Calculated properties

Compound & Space group & Case & Method & Computed E$_{gap}$ [eV] & experiment \\
\hline
lead(II) selenide & - & isolated sheet & HSEsol & 2.53 & - \\
Al$_2$BiLaO$_6$ & #121 & - & HSE06@PBE & 3.91 & - \\
cubic BaZrO3 & Pm-3m & -2.4% uniaxial strain along [110], other dimensions held & GGA-PBEsol & 3.02 & unstrained BaZrO3 (perovskite, Pm-3m): band gap = 5.0 eV (powder, optical spectroscopy) \\
Li4VCO6 & C2 & - & r2SCAN+rVV10 & 1.10 & - \\